When ScZr$_3$Ge$_2$ in P$\bar{4}$m2 is calculated with PBEsol (remark: without LO-TO splitting), the top zone-centre optical mode is 260 cm⁻¹.
When BaHfBi2 in R-3m (-1% biaxial strain in the (0001) plane) is calculated with r2SCAN (remark: without LO-TO splitting), the top zone-centre optical mode is 127 cm⁻¹.
When vacancy-ordered double perovskite cesium hexachlorotitanate is calculated with PBEsol (remark: without LO-TO splitting), the top zone-centre optical mode is 326 cm⁻¹.
We ran PET-MAD-S 1.6 (machine-learned potential) on ottemannite (tin sesquisulfide) (remark: without LO-TO splitting) and found that its top zone-centre optical mode is 323 cm⁻¹.
When Cd$_5$S$_4$Se in R3m (at 6 GPa) is calculated with PBEsol (remark: without LO-TO splitting), the top zone-centre optical mode is 328 cm⁻¹.
We ran PBEsol on Pt7Ni2 in P-31m (+0.8% biaxial strain in the (11-20) plane) (remark: without LO-TO splitting) and found that its top zone-centre optical mode is 207 cm⁻¹.
When NaAgPtCl$_6$ in P312 is calculated with r2SCAN (remark: without LO-TO splitting), the top zone-centre optical mode is 331 cm⁻¹.
When VNIBr$_3$ in P$\bar{1}$ (on the lattice of VNICl3) is calculated with HSE06+D3(BJ) (remark: without LO-TO splitting), the top zone-centre optical mode is 1117 cm⁻¹.
When PtPdSi$_4$ in P4/mmm is calculated with r2SCAN (remark: without LO-TO splitting), the top zone-centre optical mode is 401 cm⁻¹.
We ran PBEsol on NbTaMo$_4$ in Cmmm (+3% shear strain between [100] and [001]) (remark: without LO-TO splitting) and found that its top zone-centre optical mode is 270 cm⁻¹.
When rutile vanadium dioxide in P4$_2$/mnm (+1.5% biaxial strain in the (110) plane) is calculated with SevenNet-0 (machine-learned potential) (remark: without LO-TO splitting), the top zone-centre optical mode is 570 cm⁻¹. Experimentally, unstrained VO2 (low-temperature phase, P21/c) has a highest zone-centre phonon of 710 cm⁻¹ (infrared-active, E perpendicular to a_m, infrared spectroscopy).
We ran r2SCAN+D4 on CdZn$_3$SeTe$_3$ in R3m (remark: without LO-TO splitting) and found that its top zone-centre optical mode is 221 cm⁻¹.
We ran PBEsol on thortveitite (scandium disilicate) in C2/m (+1.2% biaxial strain in the (001) plane) (remark: without LO-TO splitting) and found that its top zone-centre optical mode is 1114 cm⁻¹.
We ran PBEsol on CaHfAu$_2$ in P4/mmm (remark: without LO-TO splitting) and found that its top zone-centre optical mode is 195 cm⁻¹.
We ran SevenNet-l3i5 (machine-learned potential) on Mg$_2$LaZn$_2$ in I4/mmm (-1% biaxial strain in the (110) plane) (remark: without LO-TO splitting) and found that its top zone-centre optical mode is 245 cm⁻¹.
When CsInRuH6 in P312 is calculated with HSE06 (remark: without LO-TO splitting), the top zone-centre optical mode is 1934 cm⁻¹.
When Co4Ga3Ge in P4/mmm (+0.5% uniaxial strain along [110]) is calculated with PET-OMat-S (machine-learned potential) (remark: without LO-TO splitting), the top zone-centre optical mode is 233 cm⁻¹.
We ran PBEsol on AlIn3NP3 in Cm (+3.6% shear strain between [100] and [010]) (remark: without LO-TO splitting) and found that its top zone-centre optical mode is 651 cm⁻¹.
When Be2HgZnSe4 in Cm (+1.8% shear strain between [100] and [010]) is calculated with r2SCAN (remark: without LO-TO splitting), the top zone-centre optical mode is 511 cm⁻¹.
When Ba$_2$AuIn$_3$ in Cm (+1.5% biaxial strain in the (001) plane) is calculated with PBEsol (remark: without LO-TO splitting), the top zone-centre optical mode is 132 cm⁻¹.
When SnGeSeTe in P2$_1$/m is calculated with LDA (remark: without LO-TO splitting), the top zone-centre optical mode is 202 cm⁻¹.
We ran r2SCAN on MoCu$_4$Al$_3$ in P4/mmm (remark: without LO-TO splitting) and found that its top zone-centre optical mode is 365 cm⁻¹.
We ran PBEsol on SrAl$_2$GaSi in I4mm (remark: without LO-TO splitting) and found that its top zone-centre optical mode is 326 cm⁻¹.
When GeBi$_2$SeTe$_3$ in R3m (+2.4% biaxial strain in the (11-20) plane) is calculated with GFN1-xTB (tight binding) (remark: without LO-TO splitting), the top zone-centre optical mode is 230 cm⁻¹.
When In2GaF5 in I4mm is calculated with LDA (remark: without LO-TO splitting), the top zone-centre optical mode is 578 cm⁻¹.
When Nb3WC2N2 in Pmm2 is calculated with PET-OMat-S (machine-learned potential) (remark: without LO-TO splitting), the top zone-centre optical mode is 697 cm⁻¹.
When CsNaOsO$_4$ in I$\bar{4}$ (-1.5% biaxial strain in the (100) plane, other dimensions held) is calculated with r2SCAN (remark: without LO-TO splitting), the top zone-centre optical mode is 901 cm⁻¹.
We ran PBEsol on delafossite copper indium oxide in R$\bar{3}$m (+1.2% shear strain between [0001] and [1-100]) (remark: without LO-TO splitting) and found that its top zone-centre optical mode is 656 cm⁻¹. Measurements on unstrained CuInO2 (3-layer polytype, R-3m) find a highest zone-centre phonon of 678 cm⁻¹ (powder, Raman).
When Cd$_3$Zn$_4$O$_7$ in R3m is calculated with PBEsol (remark: without LO-TO splitting), the top zone-centre optical mode is 562 cm⁻¹.
When NaBa$_4$CuC$_2$O$_{10}$ in I$\bar{4}$2m (at 12 GPa) is calculated with PBEsol (remark: without LO-TO splitting), the top zone-centre optical mode is 1480 cm⁻¹.
We ran r2SCAN+D3(BJ)-ATM on C$_2$INO in P$\bar{1}$ (remark: without LO-TO splitting) and found that its top zone-centre optical mode is 2276 cm⁻¹.
When CsYZnSe$_3$ in Cmcm is calculated with PBEsol (remark: without LO-TO splitting), the top zone-centre optical mode is 236 cm⁻¹.